Calculated properties

- Sn2Zn3CuPt (space group P63/mmc), Zn_Sn[0], 42-atom cell, chemical potentials of the pure elements: rMS-RPBEl (remark: doubtful: it includes the strain energy of another functional's geometry) ΔE_f 0.0 eV
- W3MoCu2Al10 (space group P4/mmm), neutral W vacancy (next to 8 Al and 4 Cu), 32-atom cell, from the pure elements: N12 (remark: doubtful: it includes the strain energy of another functional's geometry) ΔE_f 1.8 eV
- AgKFr2F6 (space group Fm-3m), O_i[0], 30 atoms per supercell: r²SCAN (remark: doubtful: the average over energy may be far from the value at the Fermi level itself, and can even change the other way) density of states N(E) averaged over approximately E_F ± 0.4 eV 0.363 states/eV per atom
- ReBaF6 (space group R-3m): HSE06 maximum local spin moment 1.798 Bohr magnetons
- HgTl2SiSe4 (space group I-42m), V_Hg[0], 32-atom cell, chemical potentials of the pure elements: r²SCAN ΔE_f 2.1 eV
- NbCr6Ge6 (space group P6/mmm): r²SCAN volume per atom 14 Å³/atom
- ZnAu5Sr (space group I-4m2): PBEsol (remark: without LO-TO splitting) top zone-centre optical mode 181 1/cm
- 211 MAX phase AlNb2C, Ru_Al, 1 in every 8 substituted: r²SCAN length of lattice vector a 3.106 Å, unit cell dimension c 13.92 Å, mean distance between the dopant and its 12 nearest neighbours 2.981 Å, ΔV_atom/V_atom -0.136 %
- Ba3Si2As4 (space group C2/c), (001) face, film 9.7 angstroms in thickness: HSE06 ionisation energy 4.1 eV
- NiAs-type TiSe, (11-20) face, film 10.1 angstroms in thickness: SevenNet-0 (machine-learned potential) surface energy γ 0.6 J m⁻²
- huanzalaite (WMgO4), vanadium on the Mg site, 1 in every 4 substituted: TASK computed largest spacing between adjacent energy levels near the Fermi level 3.112 eV, computed energy gap between occupied and unoccupied states 0.600 eV [measured: WMgO4 (P2/c): optical gap 4.17 eV (at an unstated temperature, by ultraviolet–visible spectroscopy, on a sample made by solid-state reaction)]
- La8SiBi5 (space group I-4): r²SCAN length of lattice vector a 9.762 Å, unit cell dimension c 9.862 Å